First-principles data

Cd6S2SeTe3 [Cm], +2% biaxial strain parallel to (001), zero out-of-plane strain by AM05 => directionally averaged hole effective mass (harmonic mean) 0.154 m_0, energy relative to the unstrained structure 7.248 meV atom⁻¹, ⟨σ∥⟩ (tension positive) 1.828 GPa
CO2 [P42/mnm] by r2SCAN+D3(BJ) (remark: doubtful) => unit cell dimension a 4.262 Å
CIN [R3m], under 2 GPa pressure by HSE06+D3 => electron effective mass 0.78 m_0
VNb2S3Se3 [P3m1] by r2SCAN+rVV10 (remark: doubtful: it includes the strain energy of another functional's geometry) => heat of formation -1.03 eV/atom
Heusler AlCo2Ti by DFT-r2SCAN => heat of formation -0.61 eV/atom; vs experimental value: formation enthalpy -220 kJ/mol (powder, 298 K, high-temperature direct synthesis calorimetry)
Sr-Pt-Ga compound SrPtGa [P2_13] by DFT-r2SCAN => heat of formation -0.93 eV/atom
C8H8I4 [P2_1/c], ε_[010] = +3%, uniaxial by r2SCAN+D3(BJ) => electron effective mass 1.85 m_0
BaLa4Y4 [I4/mmm] by DFT-PBEsol => elastic stiffness coefficient c33 48.62 GPa, elastic stiffness coefficient c44 29.13 GPa, Poisson's ratio (Voigt–Reuss–Hill average) 0.232, polycrystalline longitudinal elastic wave velocity vl 3.146 km/s, isotropic aggregate VS 1.859 km/s, θD^el 189.2 K
strontium zinc oxide (SrZnO2) [R-3m] by MACE-MPA-0 (machine-learned potential) => modulus of rigidity (Hill average) 14.22 GPa, E_Hill 39.59 GPa, elastic stiffness coefficient c11 83.39 GPa, elastic stiffness coefficient c12 35.88 GPa, elastic stiffness coefficient c13 42.74 GPa, elastic stiffness coefficient c33 168.8 GPa
palladium lithium antimonide (Pd5Li2Sb) [I4/mmm] by OFR2 => computed E_gap 0.00 eV
FrMnP [P4/nmm] by DFT-HSE06 => magnetization M 0.00 μ_B/atom
strontium tungsten selenide (Sr3WSe6) [C2/m] by DFT-PBEsol => heat of formation -1.10 eV/atom
C26H10F4S4 [P2_1/c], under 0.5 GPa pressure by GAM (remark: doubtful) => directionally averaged hole effective mass (harmonic mean) 4.924 m_0
NaGaO2 [P63/mmc] by DFT-HSE06 (remark: doubtful: differences from other cells or methods may come from unequal k-meshes, smearings or other settings) => computed minimum direct energy gap 2.824 eV
hcp Co [P63/mmc], -0.8% uniaxial strain along [1-100] by DFT-PBEsol => V/N 10.3 Å³/atom; vs experimental value: unstrained Co (P63/mmc): volume 11.08 Å³/atom (diffraction)
Co-Pt-Pd compound Co2PtPd [P4/mmm], ε_[001] = -0.5%, uniaxial by DFT-PBEsol => V/N 12.8 Å³/atom
magnesium aluminum hafnium oxide (MgAl2HfO6) [P-3m1] by rev-vdW-DF2 => heat of formation -3.17 eV/atom
TiIr [Pmma] by rVV10 => R at 589 nm 57.15 %, real refractive index (589 nm) 4.024, real refractive index (193 nm) 0.966, imaginary refractive index (193 nm) 2.418
YGeNO2 [I212121], on the lattice of YTiNO2 by DFT-HSE06 => computed E_gap 1.82 eV
Zr2VAg [P4/mmm] by N12 => DOS within ~0.2 eV of EF 1.153 states/eV per atom, average electron speed at the Fermi level 2.737 10⁵ m/s
La-Li-Cu-Ni compound LaLiCu2Ni2 [P-3m1] by OFR2 => DOS within ~0.2 eV of EF 0.573 states/eV per atom
Ga3In2P4Sb [Cm], ε_[010] = -2.4%, uniaxial by DFT-HSE06 => computed minimum direct energy gap 1.348 eV
Al5InSbAs5 [Pmm2] by DFT-r2SCAN => heat of formation -0.51 eV/atom
Mg6Te5Se [C2/m], ε_[010] = -1.2%, uniaxial by WC => V/N 25.2 Å³/atom
Bi3SbS3 [P2_1/m], biaxially strained by -2% in the (100) plane by DFT-PBEsol => V/N 28.9 Å³/atom
fct PtCo, 120-degree spiral spin configuration by DFT (LDA) => DOS within ~0.4 eV of EF 1.931 states/eV per atom, largest atomic spin magnetic moment 1.089 Bohr magnetons, energy relative to the state initialized with parallel spins 147.5 meV per Co atom; vs experimental value: PtCo (P4/mmm): ordered moment 1.7 μB (for Co, on a powder)
V8O15 [P-1], +1.5% uniaxial strain along [010] by DFT-r2SCAN => DOS within ~0.4 eV of EF 0.400 states/eV per atom, near-EF spin polarization 99.81 %, largest atomic spin magnetic moment 1.213 Bohr magnetons, energy relative to the unstrained structure 1.986 meV atom⁻¹, uniaxial stress (tension positive) 4.454 GPa
Sc-V compound ScV2 [P6/mmm], biaxially strained by +3% in the (0001) plane by DFT-HSE06 => computed E_gap 0.00 eV
CaFeSn2 [Cmcm] by DFT-PBEsol => magnetization M 0.00 μ_B/atom
C6H16Al2Cl4N2 [P-1], under 0.5 GPa pressure by PET-OMAD-S+D3(BJ) (machine-learned potential) => V/N 10.3 Å³/atom
PdAgCu3 [C2/c] by HSE12 => DOS within ~0.2 eV of EF 0.209 states/eV per atom
C2H6Zn [P21/c], at 4 GPa by mTASK (remark: doubtful) => directionally averaged hole effective mass (harmonic mean) 1.764 m_0